According to r2SCAN meta-GGA, Ti$_{2}$Co$_{2}$Ir$_{2}$ZnIn in P$\bar{4}$m2 has an electronic density of states at the Fermi level N(E$_{F}$) of 0.30 per eV per atom.

At the r2SCAN meta-GGA level, Ti$_{4}$In$_{5}$Al in P4/m shows a d$_{NN}$(In–Al) of 2.85 Å and a d$_{NN}$(Ti–In) of 2.91 Å.

According to r2SCAN meta-GGA, CuAl$_{2}$Si$_{2}$O$_{7}$F$_{2}$ in Pnma has a separation of the two highest valence bands in the VBM spin channel of 0.00 eV.

According to HSE06 hybrid DFT, Ag2TaV2S6 in P-1 has a calculated direct band gap of 1.22 eV and a calculated band gap including spin-orbit coupling of 1.09 eV.

According to r2SCAN meta-GGA, Y5Co2Pt in I4/mcm has a Co spin moment magnitude (with SOC) of 1.18 Bohr magnetons.

According to r²SCAN+rVV10 shifted to the HSE06 gap, Ba$_{3}$S$_{4}$I$_{2}$ in C2/c has a refractive index (589 nm, 34° from c) of 2.11, a n (λ = 589 nm, E at 46° to a) of 2.23 and a n$_{b}$(589 nm) of 2.23.

At the r2SCAN meta-GGA level, Ca$_{3}$NiC$_{4}$ in C2/m shows a reflectance trough wavelength of 610 nm and a reflectance at the dip of 22 %.

At the r2SCAN meta-GGA level, La$_{3}$Pd$_{5}$ in P$\bar{6}$2m shows a Re ε$_{r}$ at 633 nm wavelength of 5.5 and an imaginary part of the dielectric function at 633 nm of 15.

At the r2SCAN meta-GGA level, LaRuZn2 in C2/c shows an interband ε$_{2}$ at 0.5 eV of 30, an interband ε$_{2}$ at 0.75 eV of 22, an interband ε$_{2}$ at 1 eV of 27, an interband ε$_{2}$ at 1.25 eV of 38, an interband ε$_{2}$ at 1.5 eV of 34 and an interband ε$_{2}$ at 2 eV of 25.

At the HSE06 hybrid DFT level, Li$_{4}$PmTm$_{3}$Se$_{8}$ in R$\bar{3}$m (remark: 4f levels left out) shows a calculated bandgap of 2.4 eV.

According to r2SCAN meta-GGA, Y$_{2}$Cu$_{7}$Ga$_{3}$ in P2/m has a lightness in the CIE L*a*b* color space of 75, a CIE 1976 a* coordinate of 12, a b* of 7 and a chroma (C*$_{ab}$) of 14.

According to r2SCAN meta-GGA, Al$_{11}$O$_{15}$N in P1 has a modulus of rigidity of 128 GPa, an elastic modulus (E) of 322 GPa, a ν of 0.26, a D$_{calc}$ of 3.69 g/cm3, a modulus of hydrostatic compression of 219 GPa and a universal anisotropy factor A$_{U}$ of 0.77.

According to r2SCAN meta-GGA, HfRhSi2 in Cmcm has an interband ε$_{2}$ at 0.5 eV of 61, an interband ε$_{2}$ at 0.75 eV of 38, an interband ε$_{2}$ at 1 eV of 24, an interband ε$_{2}$ at 1.25 eV of 25, an interband ε$_{2}$ at 1.5 eV of 22 and an interband ε$_{2}$ at 2 eV of 16.

At the r2SCAN meta-GGA level, HfPdGa in P6$_{3}$/mmc shows an atomic volume of 17 Å^3/atom. As measured, HfPdGa (P-62c) has a volume of 16.99 Å³/atom (293 K, diffraction).

At the r²SCAN+U level, CuRu$_{2}$O$_{6}$ in C2 shows a plasma energy of 0.76 eV, an RMS Fermi velocity of 1.28 ×10⁵ m/s, a ρ$_{0λ}$ product of 120 ×10⁻¹⁶ Ω m², a minimum unscreened plasma frequency of 0.57 eV, a largest principal value of ω$_{p}$ of 0.95 eV and a ρλ product along the best axis of 77.9 ×10⁻¹⁶ Ω m².

According to r2SCAN meta-GGA, CeGaSe$_{2}$ in P2$_{1}$/m has an atomic volume of 24 Å^3/atom.

According to r2SCAN meta-GGA, Y$_{2}$Ni$_{2}$Pt$_{5}$Ga in P4/mbm has an electric field gradient (EFG) V$_{zz}$ at gallium nuclei of -2.05 ×10²¹ V/m², a Ga quadrupolar asymmetry parameter η$_{Q}$ of 0.00, an abs(C$_{Q}$) for Ga of 8.46 MHz and a maximum gallium nuclear quadrupole resonance (NQR) frequency of 4.23 MHz.

According to r2SCAN meta-GGA, SrAgZnF6 in C2/c has a B/G of 3.23, a v$_{l}$ of 4.45 km/s, a transverse acoustic velocity of 2.08 km/s, a Debye velocity of 2.35 km/s, a Debye characteristic temperature of 281 K and a minimum phonon thermal conductivity of 0.78 W m-1 K-1.

According to r²SCAN shifted to the HSE06 gap with spin–orbit coupling, PbS2 in Pa-3 has a n$_{∞}$ of 3.01, an ion-clamped dielectric constant of 9.05, a n(589 nm) of 3.46, an energy at which direct absorption first reaches 1 per micrometre of 1.28 eV, a calculated absorption threshold measured from the band-gap energy of 0.14 eV and an energy at which direct absorption first reaches 10 per micrometre of 1.89 eV.

At the r2SCAN meta-GGA level, Rh$_{4}$Ir$_{5}$ in I4/mmm shows a worst-axis resistivity scaling figure of merit ρ$_{0}$ × λ of 5.15 ×10⁻¹⁶ Ω m².

According to r2SCAN meta-GGA, VRuIr$_{2}$ in P4/mmm has a d$_{NN}$(Ru–Ir) of 2.68 Å and a d$_{NN}$(V–Ir) of 2.68 Å.

According to r²SCAN+U, perovskite YTiO$_{3}$ in Pnma has a m*$_{DOS}$ (electrons) of 2.2 m_e, an electron effective density of states (Nc) at room temperature of 8.3e+19 cm⁻³, an energy of the next same-spin conduction band above the lowest conduction band of 0.11 eV, an energy separation to the opposite-spin conduction band minimum of 0.53 eV, a hole eff. mass of 7.0 m_e and a DOS effective mass m*$_{DOS}$ (holes) of 8.4 m_e.

According to HSE06 hybrid DFT, K(O$_{2}$)$_{4}$ in P1 has a calculated bandgap of 0.8 eV.

At the HSE06 hybrid DFT level, Rb6UMo4O18 in C2/c shows a calculated direct band gap of 4.50 eV, a calculated band gap including spin-orbit coupling of 4.28 eV and a calculated smallest same-k valence-to-conduction gap with SOC of 4.28 eV.

At the r2SCAN meta-GGA level, LaScGa$_{3}$ in Cmcm shows a σ$_{abs}$/V for a small spherical nanoparticle in water at λ = 400–700 nm of 15 μm²/μm³ and a σ$_{abs}$/V for a small spherical nanoparticle in water at λ = 700–1350 nm of 5.6 μm²/μm³.

At the r2SCAN meta-GGA level, Ca$_{2}$Ir$_{2}$Al in Immm shows a Ca 3d contribution to N(E$_{F}$) in states per eV per Ca atom of 0.15, an Ir 5d contribution to N(E$_{F}$) in states per eV per Ir atom of 0.36 and an Al 3p contribution to N(E$_{F}$) in states per eV per Al atom of 0.24.

According to r²SCAN+rVV10, RbEuPS$_{4}$ in P2$_{1}$/m has a sulfur 3p occupation number per atom of 4.6 and an occupied S 3p band centre relative to the VBM of -4.36 eV.

At the r2SCAN meta-GGA level, SrMg$_{2}$In$_{4}$Al in R$\bar{3}$m shows an abs(C$_{Q}$) for Mg of 2.31 MHz, a maximum magnesium nuclear quadrupole resonance (NQR) frequency of 0.693 MHz, an electric field gradient (EFG) V$_{zz}$ at aluminum nuclei of -2.35 ×10²¹ V/m², an Al quadrupolar asymmetry parameter η$_{Q}$ of 0.00, an abs(C$_{Q}$) for Al of 8.32 MHz and a maximum aluminum nuclear quadrupole resonance (NQR) frequency of 2.50 MHz.

According to r2SCAN meta-GGA, Ag$_{2}$BAsS$_{4}$ in Pmn2$_{1}$ has a sulfur 3p occupation number per atom of 4.5 and an occupied S 3p band centre relative to the VBM of -3.52 eV.

At the r2SCAN meta-GGA level, Pt$_{2}$Cu$_{3}$ in C2/m shows a modulus of rigidity of 55.0 GPa, an elastic modulus (E) of 151 GPa, a ν of 0.38, a D$_{calc}$ of 14.6 g/cm3, a modulus of hydrostatic compression of 203 GPa and a universal anisotropy factor A$_{U}$ of 1.3.

At the r2SCAN meta-GGA level, Li$_{3}$TcH$_{6}$ in Pnnm shows an electronic density of states at the Fermi level N(E$_{F}$) of 0.11 per eV per atom.

According to r2SCAN meta-GGA, Rb$_{2}$WO$_{2}$F$_{4}$ in C2/m has a calculated direct band gap of 2.88 eV and a calculated band gap including spin-orbit coupling of 2.85 eV.